DFT results

When tetragonal Ti2ZrPb3O9 (space group P4mm, No. 99) is calculated with DFT-LDA, the lattice constant a is 3.930 Å, the lattice constant c is 12.35 Å, the density is 8.292 g/cm³, the mean distance to the nearest neighbour is 2.037 Å, the shortest distance from O to its first shell of neighbours is 1.771 Å and the longest distance from O to its first shell of neighbours is 2.166 Å.

We ran PBE+D3(BJ) on rhombohedral Al4C3 (space group R-3m, No. 166) and found that its density is 3.309 g/cm³, its mean distance to the nearest neighbour is 2.011 Å, its lattice constant a is 3.235 Å, its lattice constant c is 23.91 Å and its mean distance from the Al site to its first shell of neighbours is 2.171 Å. Experimentally, it has a density of 2.95 g/cm³ (D71) and a = 3.33, c = 24.98 Å (D7_1 type).

When monoclinic Ca2GeO4 (space group P21/c, No. 14) (at the lattice parameters of Ca2SiO4) is calculated with DFT (PBEsol), the bulk modulus is 104 GPa.

We ran DFT (PBEsol) on orthorhombic AlGaB2N4 (space group Amm2, No. 38) (uniaxial strain ∥ [100]: +2%) and found that its static permittivity is 10.9.

We ran DFT (r2SCAN) on MgZnO2 (space group P3m1) (P3m1 order with 25% unlike pairs) (remark: doubtful: it includes the strain energy of another functional's geometry) and found that its energy relative to the P3m1 order with 38% unlike pairs is 1.456 meV/atom.

We ran AM05 on Zr3S (space group P6322) and found that its calculated band gap is 0.00 eV.

We ran RPBE on cubic Li2O (space group Pn-3m, No. 224) and found that its lowest optical phonon at the zone centre (negative if imaginary) is -31.43 cm⁻¹.

When trigonal CuAg6Co5 (space group P3m1, No. 156) is calculated with MACE-MPA-0 (machine-learned potential), the lowest optical phonon at the zone centre (negative if imaginary) is 18.70 cm⁻¹.

When tetragonal Al4CuRu (space group P4/mmm, No. 123) is calculated with PET-OMat-S (machine-learned potential), the volume is 16.8 Å³ per atom.

We ran PBE+D3(BJ) on monoclinic Bi4S3Te3 (space group Cm, No. 8) (under biaxial strain of +2.4% in the (100) plane) and found that its longest distance from Bi to its first shell of neighbours is 3.277 Å and its strain normal to the (100) plane is -2.817 %.

We ran GFN1-xTB (tight binding) on hexagonal GeSiC2 (space group P63mc, No. 186) and found that its calculated band gap is 3.02 eV.

When orthorhombic AlGaAsSb (space group Pmm2, No. 25) (at the lattice parameters of GaAlPSb) is calculated with DFT (PBEsol), the lowest optical phonon at the zone centre (negative if imaginary) is 54.23 cm⁻¹.

When RuCo2NiSi8 (space group Cmmm) (at 10 GPa) is calculated with GFN1-xTB (tight binding), the volume is 13.8 Å³ per atom.

When rock-salt GaP (at 1.5 GPa) is calculated with r2SCAN+rVV10, the density of states within about 0.2 eV of the Fermi level is 0.498 states/eV per atom, the mean Fermi velocity is 8.225 10⁵ m/s and the enthalpy relative to the P63/mmc structure is -104.8 meV/atom.

We ran HSE06@PBE on rhombohedral Al3GaO6 (space group R3, No. 146) (under biaxial strain of +2.4% in the (0001) plane) and found that its calculated band gap is 5.68 eV. When Al3GaO6 (alloy, R-3c) is measured, the band gap is 7.88 eV (film, XPS energy-loss onset).

When BaCrSb2 (space group I4/mmm) is calculated with SevenNet-0 (machine-learned potential), the volume is 30.1 Å³ per atom.

When CoCuSn2 (space group P-6m2) (-1% uniaxial strain along [11-20]) is calculated with DFT (PBE), the calculated band gap is 0.00 eV.

When wurtzite AlAs is calculated with DFT-LDA, the volume is 22.5 Å³ per atom. In experiments on AlAs (F-43m), the volume is 22.67 Å³/atom (diffraction).

We ran PET-OMat-S (machine-learned potential) on monoclinic TiPdPt2Si4 (space group Pm, No. 6) and found that its energy of formation is -0.57 eV per atom.

We ran DFT (PBE) on face-centered cubic Ru and found that its elastic constant C44 is 249.0 GPa, its Poisson's ratio (Hill average) is 0.246, its longitudinal speed of sound in a polycrystal is 6.832 km/s, its transverse speed of sound in a polycrystal is 3.965 km/s and its elastic Debye temperature is 545.4 K. In the lab, Ru (P63/mmc) shows a longitudinal speed of sound of 6.534 km/s (298 K). In the lab, Ru (hcp, P63/mmc) shows a Poisson's ratio of 0.251 and a transverse speed of sound of 3740 m/s. In the lab, Ru (hexagonal, P63/mmc) shows a Debye temperature of 600 K (approximate).

When orthorhombic HfGe3O8 (space group Amm2, No. 38) is calculated with DFT (r2SCAN), the calculated band gap is 2.40 eV.

We ran DFT (r2SCAN) on CuPt-ordered AlGaAs2 and found that its mean electron mass is 0.09 electron masses.

We ran DFT (PBEsol) on LiOs2AgO6 (space group R32) and found that its energy of formation is -0.99 eV per atom.

We ran PBEsol+D3(BJ) on Mg3ZnGe2O8 (space group R-3m) and found that its energy of formation is -2.28 eV per atom.